Li2Se in Fm-3m by PET-OMat-S (machine-learned potential) -> bulk modulus 39 GPa
ZrHfN2 in P4/mmm, constrained to the ZrTiN2 lattice by MACE-MPA-0 (machine-learned potential) -> bulk modulus 397 GPa
MgAl in P4/mmm by DFT-PBEsol -> bulk modulus 58 GPa
LaSnPt2 in P4/mmm by DFT (r2SCAN) -> bulk modulus 113 GPa
Nb2SeTe3 in P3m1 by PBE+D3(BJ) -> bulk modulus 43 GPa
Pd3CuSn4 in P-3m1 by DFT-PBE -> bulk modulus 96 GPa
GaBP2 in R3m by PBE+D4 -> bulk modulus 108 GPa
2H-CuAlO2 in P63/mmc by MACE-MPA-0 (machine-learned potential) -> bulk modulus 168 GPa; vs observed: CuAlO2 (R-3m): bulk modulus 200 GPa (high-pressure X-ray diffraction)